At the DFT-PBEsol level, an isolated sheet of NiV<sub>2</sub>O<sub>6</sub> (nickel(II) metavanadate) (in-plane strain: +1%, biaxial) shows a valence band maximum below the vacuum level of 6.03 eV.
According to WC, Rb in Im-3m (+3% uniaxial strain along [001]) has a mean density of states in a window of roughly ±0.2 eV centred on E<sub>F</sub> of 0.885 states/eV per atom and a mean carrier speed at the Fermi energy of 7.313 10⁵ m/s.
According to GW (G0W0 from PBE), rock-salt strontium monotelluride in Fm-3m (uniaxially strained by +2.4% along [001], zero transverse strain) has a calculated minimum direct band gap of 3.724 eV. As measured, unstrained SrTe (Fm-3m) has a smallest direct gap of 3.6 eV (optical spectroscopy).
According to DFT (LDA), WSeTe in P63mc (+2% uniaxial strain along [11-20], other dimensions held) has a harmonic average of the effective mass of holes over crystal directions of 0.910 m₀.
At the DFT-PBE level, Ru<sub>3</sub>HgC in Pm-3m shows a lowest zone-center optical phonon frequency (negative if imaginary) of 76.27 cm-1.
At the DFT-PBE level, Sn<sub>5</sub>Bi<sub>3</sub> in R3m shows an E<sub>form</sub> of 0.07 eV per atom.
According to DFT-PBEsol, TiMnO4 in Cmmm has an E<sub>form</sub> of -2.44 eV per atom.
At the DFT-PBE level, YRe<sub>2</sub>SiC in Cmcm shows an E<sub>form</sub> of -0.48 eV per atom.